Simulation summary

monoclinic Hg2BaSi2Se7 (#7) / PBEsol / lattice constant a: 7.106 Å / b-axis lattice constant: 7.561 Å / length of lattice vector c: 14.45 Å / density ρ: 5.512 g/cm3 / average nearest-neighbor distance ⟨dNN⟩: 2.423 Å / lattice angle β of the conventional cell: 117.0 °
monoclinic ordered CdS0.25Se0.75 (#8) / LDA / volume: 26.7 A^3/atom
orthorhombic TiSiTaC3 (#21) / PW91 (remark: doubtful: it includes the strain energy of another functional's geometry) / formation enthalpy: -0.01 eV atom⁻¹
tetragonal ZrAl2PbO6 (#121) / mBJ / calculated direct gap Eg,dir: 3.312 eV
rhombohedral Ti2MnCdO6 (#146) / PBE / maximum site-projected spin moment: 3.988 μ_B
YLuTa2O8 (C2), +1.2% biaxial strain in the (001) plane / HSE06@PBE / calculated bandgap energy: 6.07 eV
orthorhombic ZrSi2O6 (#21), +2.4% biaxial strain in the (001) plane / PBE / strain-induced change in total energy: 5.824 meV atom⁻¹ / mean in-plane stress σ∥ (positive = tensile): 2.349 GPa
orthorhombic Co9Fe (#38) / PET-OMat-S (machine-learned potential) / frequency of the lowest Γ-point optical mode (negative values denote imaginary frequencies): 85.08 1/cm
tetragonal SnIn2Ag2Sb (#115) / MACE-MPA-0 (machine-learned potential) / elastic constant C11: 53.97 GPa / elastic constant C12: 44.46 GPa / elastic constant C13: 36.15 GPa / elastic constant C33: 63.24 GPa / elastic constant C44: -20.96 GPa
CaPb3I8, sheet, +1.5% biaxial strain in its plane / r2SCAN+rVV10 / strain-induced change in total energy: 1.825 meV atom⁻¹ / mean in-plane stress (σxx + σyy)/2 (negative in compression): 0.317 N/m
BiSbSeTe2, 2D sheet, +1.5% biaxial strain in its plane / PBEsol / calculated direct gap Eg,dir: 0.974 eV
KBaZrNbO6 (F-43m) / PBEsol / volume: 13.7 A^3/atom
trigonal CuAl2 (#164), +3% biaxial strain in the (11-20) plane / PET-OMat-S (machine-learned potential) / volume: 15.1 A^3/atom; vs measured: unstrained CuAl2 (I4/mcm): volume = 14.96 Å³/atom (diffraction)
Pb2FeTaO6 (Fm-3m), +3% uniaxial strain along [111], other dimensions held / PBEsol (remark: not the ground state) / total magnetic moment per atom: 0.50 μB per atom
tetragonal ordered Ba0.5Sr0.5HfO3 (#123) / PBE / effective mass of electrons: 0.47 m_e
monoclinic GeSi2O6 (#5) / PBE / volume: 13.7 A^3/atom
ZrSn3Se8 (R-3m) / PET-OMAD-S (machine-learned potential) / compression modulus: 34 GPa
orthorhombic ordered Hg0.25Zn0.75Te (#38), -1% uniaxial strain along [010] / PET-MAD-S 1.6 (machine-learned potential) / strain-induced change in total energy: 0.542 meV atom⁻¹ / tension-positive uniaxial stress: -0.571 GPa
rhombohedral Ni5Pt2 (#166), spins ferromagnetic / PBEsol / DOS near EF (about ±0.4 eV): 1.482 states/eV per atom / spin polarization near the Fermi level: -59.97 % / maximum site-projected spin moment: 0.709 μ_B
orthorhombic zirconium silicate (ZrSiO4) (#65), at 3 GPa / PET-OMAD-S (machine-learned potential) / volume: 10.1 A^3/atom; vs measured: ZrSiO4 (I41/amd) at ambient pressure: volume = 10.91 Å³/atom (diffraction)
chalcopyrite cadmium tin arsenide (#122) / PBE+D3(BJ) / compression modulus: 52 GPa
ScInN2 (R-3m), -0.5% biaxial strain in the (0001) plane / PBEsol / volume: 11.9 A^3/atom
monoclinic silver thioarsenite (Ag3AsS3) (#15), -2% uniaxial strain along [001] / mBJ / calculated bandgap energy: 2.30 eV; vs measured: unstrained Ag3AsS3 (proustite, R3c): band gap = 1.85 eV (powder, diffuse reflectance spectroscopy)
cubic indium nitride / r²SCAN / volume: 15.7 A^3/atom; vs measured: InN (P63mc): volume = 15.39 Å³/atom (diffraction)